{"formula": "HfSn₃O₈", "sg": "Cm, monoclinic", "case": "Sb on the Sn site (SbSn) (site 1 of 3), 1 of 9 replaced", "xc": "r2SCAN", "remark": "doubtful", "substitution energy [eV]": 2.06}
{"formula": "Cu3Au-type TiIr₃", "case": "Ta on the Ti site (TaTi), 1 of 8 replaced", "xc": "r2SCAN+SOC", "remark": "doubtful: it includes the strain energy of another functional's geometry", "substitution energy [eV]": 0.08}
{"formula": "Mg₃MoO₆", "sg": "R-3, rhombohedral", "case": "neutral interstitial Mg (Mgᵢ), 40 atoms per supercell, pure elements as reference", "xc": "HSE06", "E_form [eV]": -1.18}
{"formula": "PtFeO2", "case": "(11-20) film, about 8 Å thick (on the ordered crystal's own axes), with Cr for the outermost Fe", "xc": "BEEF-vdW", "workfunction [eV]": 4.50}
{"formula": "AsSeCl", "sg": "C2/m, monoclinic", "case": "two-dimensional structure, 3-layer", "xc": "HSE12", "electron effective mass m* [m_e]": 0.45}
{"formula": "Co₂AlSi₂", "sg": "P-3m1, trigonal", "xc": "WC", "DOS near E_F (about ±0.4 eV) [states/eV per atom]": 0.336}
{"formula": "δ-lithium aluminate", "case": "Hg on the Al site (HgAl), 1 of 10 replaced", "xc": "BEEF-vdW", "substitution energy [eV]": 10.16}
{"formula": "Ru₄Rh₃", "sg": "P6₃/m, hexagonal", "case": "(0001) surface, film 4.3 angstroms in thickness", "xc": "HSE06", "DOS near E_F (about ±0.2 eV) [states/eV per atom]": 0.842}
{"formula": "ScAgSe₂", "sg": "P2₁2₁2₁, orthorhombic", "case": "(001) surface, film 6.5 angstroms in thickness", "xc": "HSE12s", "electron affinity [eV]": 3.95}
{"formula": "In₂Al₃PSb₄", "sg": "Imm2, orthorhombic", "case": "neutral P antisite on the Sb site (PSb) (site 1 of 4), 50 atoms per supercell", "xc": "HSEsol", "calculated widest gap in the density of states around E_F [eV]": 0.912, "calculated gap between the highest occupied and lowest unoccupied levels [eV]": 0.912}
{"formula": "PtAu4Ag", "sg": "Cmmm", "case": "neutral Pt-on-Ag antisite, 36-atom cell, from the pure elements", "xc": "SevenNet-0 (machine-learned potential)", "E_form [eV]": 0.21}
{"formula": "TiHf2NbTe8", "sg": "P1", "case": "Br substituting for Te (site 8 of 8), 1 in 16", "xc": "rev-vdW-DF2", "DOS near E_F (about ±0.4 eV) [states/eV per atom]": 0.530}
{"formula": "FeNiGa₂", "sg": "P4/mmm, tetragonal", "case": "Zn on the Fe site (ZnFe), 1 of 8 replaced", "xc": "r2SCAN+rVV10", "DOS near E_F (about ±0.4 eV) [states/eV per atom]": 0.473, "spin polarisation near the Fermi level [%]": -23.00, "cell spin magnetic moment [Bohr magnetons]": 14.17, "maximum atom-resolved spin moment [Bohr magnetons]": 2.510}
{"formula": "HgZnSe2", "sg": "Pna21", "case": "(100) surface, 3.6 Å film", "xc": "r2SCAN", "electron affinity [eV]": 4.00}
{"formula": "NaCl-type indium arsenide", "xc": "r2SCAN+D3(BJ)+SOC", "DOS near E_F (about ±0.4 eV) [states/eV per atom]": 0.524}
{"formula": "Ag₂CuPS₄", "sg": "I-4, tetragonal", "case": "(100) surface, film 11.1 angstroms in thickness", "xc": "HSE06", "calculated VBM–CBM gap [eV]": 2.78}
{"formula": "LaFeSi₂", "sg": "Cmcm, orthorhombic", "case": "(100) surface, film 6.2 angstroms in thickness", "xc": "r2SCAN", "mean nearest-neighbour (NN) spacing [Å]": 2.504, "slab thickness between the outermost nuclei [Å]": 4.854, "shortest interatomic distance [Å]": 2.263}
{"formula": "InSbSe₂", "sg": "R-3m, rhombohedral", "case": "(11-20) surface, film 6.2 angstroms in thickness", "xc": "LDA", "workfunction [eV]": 4.16}
{"formula": "monoclinic zinc diarsenide", "case": "Pb on the Zn site (PbZn) (site 2 of 2), 1 of 8 replaced", "xc": "B3LYP", "calculated widest gap in the density of states around E_F [eV]": 0.858, "calculated gap between the highest occupied and lowest unoccupied levels [eV]": 0.858, "experimental value": "undoped ZnAs2 (P21/c): band gap 1.05 eV (a direct gap, at an unstated temperature, from exciton absorption spectra)"}
{"formula": "Ti2TaRh3", "sg": "P4/mmm", "case": "(110) surface, 8.2 Å film", "xc": "HSE06", "calculated VBM–CBM gap [eV]": 0.00}
{"formula": "YZnPS", "sg": "R-3m", "case": "sheet, 2 layers", "xc": "rVV10", "m_h* (harmonic average over directions) [m_e]": 0.220}
{"formula": "CaMgNi2In4", "sg": "Amm2", "case": "(010) surface, 6.3 Å film", "xc": "PET-OMat-S (machine-learned potential)", "surface formation energy [J m⁻²]": 0.83}
{"formula": "La₃IrPd₂Sn₃", "sg": "P-62m, hexagonal", "xc": "BEEF-vdW", "remark": "doubtful: it includes the strain energy of another functional's geometry", "heat of formation [eV atom⁻¹]": -0.89}
{"formula": "MnFe₂PtNi₂", "sg": "Pm, monoclinic", "xc": "optB88-vdW", "DOS near E_F (about ±0.4 eV) [states/eV per atom]": 0.913, "spin polarisation near the Fermi level [%]": -15.59, "maximum atom-resolved spin moment [Bohr magnetons]": 3.190}
{"formula": "Rb₂ReI₆", "sg": "Fm-3m, cubic", "case": "(111) surface, film 6.5 angstroms in thickness", "xc": "HSE06", "remark": "not the ground state", "electron affinity [eV]": 3.87}
{"formula": "In3GaP3Sb", "sg": "Amm2", "case": "(010) surface, 12.5 Å film", "xc": "r2SCAN", "ionization potential [eV]": 4.66}
{"formula": "Sr₃ScIn₁₂", "sg": "P4/mmm, tetragonal", "case": "neutral In antisite on the Sr site (InSr) (site 1 of 2), 32 atoms per supercell, pure elements as reference", "xc": "LDA", "remark": "doubtful: it includes the strain energy of another functional's geometry", "E_form [eV]": 1.90}
{"formula": "ZrPtGe", "sg": "P63mc", "case": "Ga substituting for Ge, 1 in 12", "xc": "r2SCAN+SOC", "DOS near E_F (about ±0.4 eV) [states/eV per atom]": 0.157}
{"formula": "Ba₄Bi₂S", "sg": "C2/m, monoclinic", "case": "(010) surface, film 9.6 angstroms in thickness", "xc": "PET-OMat-S+D3(BJ) (machine-learned potential)", "surface formation energy [J m⁻²]": 0.62}
{"formula": "Al₃B₅N₅P₃", "sg": "Cm, monoclinic", "xc": "r2SCAN+D3(BJ)", "average spacing between adjacent layers [Å]": 11.32}
{"formula": "CuBS₂", "sg": "I-42d, tetragonal", "case": "As on the B site (AsB), 1 of 10 replaced", "xc": "optB88-vdW", "remark": "doubtful: it includes the strain energy of another functional's geometry", "substitution energy [eV]": 2.72}
{"formula": "Zn₄In₄Ga₃Ge", "sg": "P1, triclinic", "xc": "SevenNet-l3i5 (machine-learned potential)", "heat of formation [eV atom⁻¹]": 0.04}